First-principles data

CrMnMo₂ (Fm-3m) by SCAN => ΔH_f 0.2 eV per atom
Fe₆Si (R-3m) by MACE-MPA-0 (machine-learned potential) => ΔH_f -0.2 eV per atom
AsBiMg₂O₆ (R3) by HSE06 => ΔH_f -1.8 eV per atom
Mg₃Pt₂ (P-3m1) by PBEsol => ΔH_f -0.7 eV per atom
As₂Na₂Th (P-3m1) by r2SCAN => ΔH_f -1.1 eV per atom
Ag₅Na₇O₁₆Sb₄ (P2) by SevenNet-l3i5 (machine-learned potential) => ΔH_f -1.3 eV per atom
Mg3Be2Se4Te (Imm2) by PBEsol => ΔH_f -0.9 eV per atom
Au₆MnTi (P4/mmm) by WC (remark: doubtful: it includes the strain energy of another functional's geometry) => ΔH_f -0.1 eV per atom
BaNi3Si (P4/nmm) by PBEsol => ΔH_f -0.2 eV per atom
ferroelectric lithium niobate (R3c) by MACE-MPA-0 (machine-learned potential) => ΔH_f -2.6 eV per atom [measured: formation enthalpy -1342 kJ/mol (rhombohedral, powder, 298 K, oxide melt solution calorimetry with thermochemical cycle)]
Cr6InP (Pm-3) by PBEsol => ΔH_f 0.0 eV per atom
InN₂STi₄ (P-6m2) by PBEsol => ΔH_f -1.5 eV per atom